GGA-PBE gives Hf3Zr4Ge (Pmm2) a formation energy of -0.10 eV atom⁻¹. HSE gives cristobalite-type BPO4 (I-4) a calculated lowest direct bandgap of 9.371 eV. rVV10 gives WTa3Se5Te3 (P3m1) a mass per unit volume of 8.525 g/cm3, a mean NN distance of 2.689 Å, an a of 3.538 Å, a c-axis length of 27.03 Å and a ⟨dNN⟩ (Ta site, 6-fold coordination) of 2.700 Å. HSE06@PBE predicts that K2NaCl3 (P-3m1) (-2.4% biaxial strain in the (0001) plane) has a calculated lowest direct bandgap of 6.324 eV. SevenNet-0 (machine-learned potential) predicts that sodium thioarsenite (R3c) has a bulk modulus of 20 GPa. LDA predicts that PbSi9 (I-4m2) has a mean atomic volume of 20.9 A^3/atom. LAK gives TiNb2MoN4 (P2/m) a density of states within about 0.2 eV of the Fermi energy of 0.253 states/eV per atom. GGA-PBEsol predicts that InGaAl4Sb6 (P3m1) (+0.8% biaxial strain in the (0001) plane) (remark: doubtful: the gap is so narrow that the bands may be crossed or inverted) has a calculated lowest direct bandgap of 0.066 eV. rev-vdW-DF2 predicts that WMoSe4 (P-6m2) (-3.6% biaxial strain in the (0001) plane) has a calculated lowest direct bandgap of 1.494 eV. As measured, unstrained WMoSe4 (alloy, P63/mmc) has a smallest direct gap of 1.6 eV (80 K, reflectance). LDA predicts that GeSiO4 (I41md) has a calculated energy gap of 2.43 eV. r²SCAN gives a sheet of Pt4SeS7 (+0.5% biaxial strain in its plane) (remark: doubtful) an electron affinity χ of 4.71 eV. GGA-PBEsol gives Pd3Ni3Sn2 (Pmm2) a density of states within about 0.2 eV of the Fermi energy of 0.552 states/eV per atom.